DFT results

Formula	Symmetry	System	Functional	Remark	Result	experiment
tetragonal K$_{2}$BrCl	P4/mmm, #123	-	DFT (PBEsol)	-	ε(0) 9.5	-
monoclinic TaAs$_{2}$	C2/m, #12	-	DFT (PBEsol)	-	unit-cell edge length a 9.345 angstrom; unit-cell parameter b 3.373 angstrom; unit-cell parameter c 7.753 angstrom; angle between the a and c axes of the conventional cell 119.7 deg	a = 9.35, b = 3.388, c = 7.76 Å (on the paper's own axes)
rhombohedral K$_{4}$BePAs	R3m, #160	-	DFT (PBE)	-	calculated widest DOS gap near the Fermi level E$_{F}$ 0.987 eV; calculated HOMO-LUMO gap 0.987 eV	-
monoclinic Zr$_{2}$HfTiGe$_{4}$Si$_{4}$	C2, #5	-	vdW-DF-C09	-	D(E) averaged from about 0.4 eV below to about 0.4 eV above E$_{F}$ 0.348 states/eV per atom	-
cubic BaZrO$_{3}$	-	-	DFT (PBE)	-	cell volume per atom 15.2 Å3/atom	volume = 14.73 Å³/atom (diffraction)
rhombohedral TaNb$_{2}$N$_{3}$	R32, #155	neutral vacant Ta site (VTa), under -1% of biaxial strain in the (0001) plane, 24-atom cell	DFT (PBE)	doubtful: the moment doesn't fit the electron count, so bands are partly filled on this k-mesh	M$_{tot}$ per cell 0.813 μB; largest on-site spin moment 0.096 μB	-
cubic TaV$_{4}$Mo	F$\bar{4}$3m, #216	-	DFT (PBEsol)	-	D(E) averaged from about 0.4 eV below to about 0.4 eV above E$_{F}$ 0.677 states/eV per atom	-
orthorhombic Cd$_{2}$HgSeTe$_{2}$	Imm2, #44	(010) surface, 4.6 Å film	DFT (PBE)	-	E$_{vac}$ − E$_{VBM}$ 5.31 eV	-
orthorhombic ScV$_{2}$Ni$_{2}$N$_{5}$	Cmmm, #65	-	DFT (r2SCAN)	-	calculated band-gap energy 0.00 eV	-
tetragonal Ta$_{2}$VC$_{3}$	I4/mmm, #139	neutral vacant C site (Va$_{C}$) (next to 5 Ta and 1 V), 30-atom cell, from the pure elements	DFT (PBEsol)	-	formation enthalpy 0.45 eV	-
B20 NiSi	P2$_{1}$3, #198	(001) surface, 8.9 Å film	DFT (PBEsol)	-	average nearest-neighbor distance 2.310 angstrom; slab thickness between the outermost nuclei 7.633 angstrom; shortest interatomic distance d$_{min}$ 2.256 angstrom	-
tetragonal Al$_{2}$SbAs	P$\bar{4}$m2, #115	-	PBE0@PBE	-	calculated band-gap energy 1.88 eV	-
rhombohedral Bi	R-3m	-	MACE-MPA-0 (machine-learned potential)	-	cell volume per atom 37.0 Å3/atom	volume = 35.38 Å³/atom (diffraction)
orthorhombic CoPtSi$_{2}$	Pmn2$_{1}$, #31	Pd-for-Pt substitution (PdPt), 1 in 8	DFT (PBEsol)	-	substitution energy E$_{sub}$ 0.42 eV	-
trigonal Mo$_{4}$S$_{7}$Se	P3m1, #156	As-for-S substitution (AsS) (site 3 of 7), 4.76% As	r²SCAN+D3(BJ)	-	unit-cell edge length a 3.196 angstrom; unit-cell parameter c 24.55 angstrom; ⟨d$_{NN}$⟩ (dopant site, 3-fold coordination) 2.526 angstrom; volumetric strain based on volume per atom -0.334 %	-
β-Sn	I4$_{1}$/amd, #141	-	DFT-LDA	-	D(E) averaged from about 0.2 eV below to about 0.2 eV above E$_{F}$ 0.507 states/eV per atom; average Fermi velocity 12.30 10⁵ m/s	-
hexagonal TaNbC$_{2}$	P$\bar{6}$m2, #187	-	RPBE	doubtful: it includes the strain energy of another functional's geometry	ΔH$_{f}$ -0.22 eV atom⁻¹	-
SnGeSi3	R3m	In substituting for Sn (site 2 of 2), 1 in 6	DFT-LDA	-	D(E) averaged from about 0.4 eV below to about 0.4 eV above E$_{F}$ 0.088 states/eV per atom	-
monoclinic Al$_{6}$PSb$_{4}$As	Pm, #6	-	DFT (r2SCAN)	-	cell volume per atom 26.7 Å3/atom	-
Si3GeSn2	Imm2	(100) surface, 8.2 Å film, hydrogen-capped	DFT (PBE)	-	E$_{vac}$ − E$_{VBM}$ 4.51 eV	-
MgAl7P8	Fmm2	close pair	PBE+D3(BJ)	doubtful: it includes the strain energy of another functional's geometry	pair association energy (negative favors association) 0.035 eV	-
orthorhombic TaNbO$_{5}$	Pmc2$_{1}$, #26	neutral vacant Ta site (VTa), 28-atom cell, from the pure elements	PW91	doubtful: it includes the strain energy of another functional's geometry	formation enthalpy 17.75 eV	-
rhombohedral InF$_{3}$	R$\bar{3}$c, #167	-	DFT (r2SCAN)	-	ε(0) 6.1	-
MgFeClI$_{3}$	-	two-dimensional (2D) nanosheet	hybrid DFT (HSE06)	-	largest on-site spin moment 3.608 μB	-